1. tetragonal ThO2 [P4_2/mnm]: r2SCAN meta-GGA V/N 17.3 Å³ per atom; vs expt.: ThO2 (Fm-3m): volume = 14.57 Å³/atom (diffraction)
2. rutile MgF2 [P42/mnm], +1.6% uniaxial strain along [110], other dimensions held: DFT (PBE) static relative permittivity 5.6; vs expt.: unstrained MgF2 (P42/mnm): static permittivity = 5.5
3. WMoO6, nanosheet, -1.2% uniaxial strain along a shortest lattice vector: DFT (PBE) calculated energy gap 1.38 eV
4. monoclinic FeCr2Se4 [C2/m], -1.5% biaxial strain in the (010) plane: DFT-LDA V/N 14.7 Å³ per atom
5. InSb: PW91 Hill shear modulus 20.12 GPa, E_Hill 51.23 GPa, C11 55.62 GPa, C12 28.60 GPa, C44 26.28 GPa, Voigt-Reuss-Hill Poisson ratio ν_VRH 0.273; vs expt.: shear modulus = 24.2 GPa (zincblende, isotropic polycrystal average), Young's modulus = 61.9 GPa (zincblende, isotropic polycrystal average), C11 = 67.2 GPa (ZnS type, single crystal, adiabatic), C12 = 36.45 GPa (single crystal, 300 K), C44 = 30.2 GPa (cubic, single crystal, 298 K), Poisson's ratio = 0.27 (sphalerite)
6. trigonal MgCuZn4O6 [P3m1], +3% biaxial strain in the (0001) plane: MACE-MPA-0 (machine-learned potential) energy difference ΔE with respect to the unstrained lattice 12.80 meV atom⁻¹, average in-plane normal stress (+ tensile, − compressive) 5.317 GPa
7. orthorhombic Co5Pd [Amm2], +3% biaxial strain in the (001) plane, other dimensions held: DFT (PBEsol) density of states N(E) averaged over approximately E_F ± 0.4 eV 1.038 states/eV per atom, electron spin polarization in an energy window around E_F -68.18 %, largest on-site spin moment 1.783 μB, average in-plane normal stress (+ tensile, − compressive) 13.57 GPa
8. orthorhombic AuAlF4 [Cmmm]: DFT (PBE) (remark: doubtful) mean electronic dielectric constant ε_∞ 2.942, n_∞ (orientational average) 1.715
9. rhombohedral FeNi [R-3m]: r2SCAN meta-GGA density of states N(E) averaged over approximately E_F ± 0.2 eV 0.817 states/eV per atom, mean carrier speed at the Fermi energy 3.827 10⁵ m/s, electron spin polarization in an energy window around E_F -68.60 %, largest on-site spin moment 2.771 μB; vs expt.: FeNi (alloy, Fm-3m): ordered moment = 2.6 μB (for Fe, neutron diffuse scattering)
10. tetragonal Fe5Co4Pd [P4/m]: DFT-LDA net spin moment 2.05 Bohr magnetons per atom
11. cubic Co3TlN [Pm-3m]: DFT (PBE) density of states N(E) averaged over approximately E_F ± 0.2 eV 0.661 states/eV per atom, electron spin polarization in an energy window around E_F -41.67 %, Hill shear modulus 81.19 GPa, E_Hill 212.7 GPa, C11 295.0 GPa, C12 132.2 GPa
12. cubic MoS3 [Pm-3m]: r2SCAN meta-GGA V/N 25.4 Å³ per atom
13. monoclinic Ga2AlInO6 [Cm]: DFT (PBE) formation enthalpy -2.01 eV atom⁻¹
14. orthorhombic RuV4TaO12 [Cmmm]: PET-OMat-S (machine-learned potential) (remark: without LO-TO splitting) ω_max(Γ) 832 cm⁻¹
15. hexagonal HfMoN2 [P-6m2]: DFT-LDA V/N 10.5 Å³ per atom
16. monoclinic SnGe7S8 [Cm]: rVV10 harmonic mean of the directional hole effective masses 0.581 m_0